According to perturbation theory (r²SCAN), half-Heusler ZrCoBi has an electronic permittivity, as AMSET was given it of 18.6.

As measured, Ca2Mn3O8 (C2/m) has an ordered moment of 2 μB (for Mn, 4 K, neutron powder diffraction). At the hybrid DFT (HSE06) level, Ca2Mn3O8 (space group R-3m) (remark: the magnetic order is undecided) shows a largest atomic moment of 2.65 μB, a magnetisation of 0.70 T and a lead of parallel spins over the best other order of 0.0 meV per magnetic atom.

At the DFT (r2SCAN) level, tetragonal Na4Li(CN2)2(N3) (space group I4/mmm, No. 139) shows a formation energy of -0.48 eV per atom.

Experimentally, AgOCN (P21/m) has a formation enthalpy of -88.3 kJ/mol, or -0.229 eV/atom (298.15 K). According to optB86b-vdW, monoclinic AgOCN (silver(I) cyanate) (space group P21/m, No. 11) has a formation energy of -0.27 eV per atom.

At the r²SCAN, with independent particles level, tetragonal HfTiPt4Zn2 (space group P4/mmm, No. 123) shows a film's extinction coefficient k at 193 nm of 2.14, a film's refractive index n at 193 nm of 1.70 and a thickness for an optical density of 3 at 193 nm of 50 nm.

At the an independent-particle absorption spectrum (r²SCAN, shifted to HSE06's gap) level, Sr2AuO3 (space group C2/m) shows a computed height of the onset of absorption above the band gap of 0.05 eV, a birefringence at 589 nm of 4.028 and a refractive index at 589 nm of 3.99.

At the strained cells' stresses (r²SCAN) level, tetragonal CuAu3Ga2Al2Te8 (space group P-4, No. 81) (temperature: 600, bands: hse06, carriers: holes, doping: 19) shows a longitudinal modulus, as AMSET was given it of 84 GPa.

According to r²SCAN+rVV10, trigonal W8Se9S16 (space group P-3, No. 147) has a volume of 20.5 Å³ per atom.

According to r²SCAN+U, tetragonal Tl2CuO4 (space group I41/a, No. 88) has a computed band gap of 0.52 eV.

According to DFT (r2SCAN), tetragonal Fe3Ni(101) surface (space group P4/mmm, No. 123) has a surface energy of 2.51 J/m².

According to r²SCAN+rVV10, trigonal SrPbNdCoTi2O9 (space group P3c1, No. 158) has a bulk modulus of 201 GPa.

At the HSE06+D3 level, orthorhombic BaCu2O4 (space group Fmmm, No. 69) shows a formation energy of -1.22 eV per atom.

According to linear response in r²SCAN, cubic Zr3Al3C (space group Fd-3m, No. 227) has an electron-phonon coupling λ of 0.68.

At the DFT (r2SCAN) level, rhombohedral ScTi2B2N2 (space group R-3m, No. 166) shows a formation energy of -1.64 eV per atom.

According to HSE06, of the electrons alone, at long wavelengths, triclinic KLaCu2B2S6 (space group P1, No. 1) has a birefringence of 0.475 and a refractive index of 2.137.

At the hybrid DFT (HSE06) level, rhombohedral CuTaO3 (space group R-3c, No. 167) (temperature: 300) shows a lattice thermal conductivity in its best direction at 300 K by the Boltzmann equation in HSE06 of 6.18 W/(m K), a mean lattice thermal conductivity with one isotope of each element at 300 K by the Boltzmann equation in HSE06 of 5.48 W/(m K), a share of the heat-carrying phonons' scattering that is by four-phonon collisions at 300 K by the Boltzmann equation in HSE06 of 17.9 %, a free path beyond which half of the heat is carried at 300 K by the Boltzmann equation in HSE06 of 9.5 nm, a lattice thermal conductivity along a at 300 K by the Boltzmann equation in HSE06 of 5.10 W/(m K) and a lattice thermal conductivity along b at 300 K by the Boltzmann equation in HSE06 of 5.10 W/(m K).

According to r²SCAN+U, MgFeRhO4 (space group Imma) has a bulk modulus of 192 GPa.

Experiment gives BiAsO4 (phase not stated) a density of 7.14 g/cm³. According to DFT (r2SCAN), tetragonal BiAsO4 (bismuth orthoarsenate) (space group I41/amd, No. 141) has a density of 6.76 g/cm³, an energy above competing phases of 17 meV/atom and a cohesive energy of 4.16 eV/atom.

According to a learned potential, on a structure that the potential relaxed and DFT didn't, monoclinic Pd16Ga6O25 (space group Cm, No. 8) has a volume by a learned potential, on a structure that it relaxed and DFT didn't of 11.57 Å³ per atom, a formation energy by a learned potential, on a structure that it relaxed and DFT didn't of -1.080 eV per atom and an energy above rivals by a learned potential, on a structure that it relaxed and DFT didn't of 48 meV per atom.

At the the Bethe-Salpeter equation (on r²SCAN's bands) level, rhombohedral Te4O9 (space group R-3, No. 148) shows a binding energy of the lowest singlet exciton by the Bethe-Salpeter equation of 0.529 eV, a height of the lowest singlet exciton above the lowest triplet of 187.2 meV, a best-polarised oscillator strength of the first bright exciton of 3.7 per nm³, a total oscillator strength of the first bright exciton of 2.43 per nm³, a separation of the lowest singlet from the first that isn't dark of 0.000 meV and a height of the first bright exciton above the lowest singlet of 110 meV.

At the r²SCAN+rVV10 level, Cu2Mg5Cd3I18 (space group P321) shows a bulk modulus of 20 GPa.

At the hybrid DFT (HSE06) level, monoclinic Zn2Be3Si5N10 (space group Pc, No. 7) shows a formation energy of -1.11 eV per atom.

According to DFT (r2SCAN), orthorhombic LiZnInAsP (space group Pmm2, No. 25) has a bulk modulus of 64 GPa.

At the AMSET without the carriers' screening of phonons (r²SCAN's bands fitted to HSE06's, with spin-orbit coupling) level, triclinic BaLaThCu3Sb4 (space group P1, No. 1) shows a share of polar phonons in the pure crystal's scattering of holes at 300 K of 96 %, a ratio of the best axis's peak power factor with holes at 300 K by AMSET to the worst axis's at that doping of 1.7, a peak power factor with holes at 300 K by AMSET along the best axis of 48.9 μW/(cm K²), a conductivity with 10¹⁹ holes per cm³ at 300 K by AMSET of 177 S/cm and a mobility with 10¹⁹ holes per cm³ at 300 K by AMSET of 111 cm²/(V s).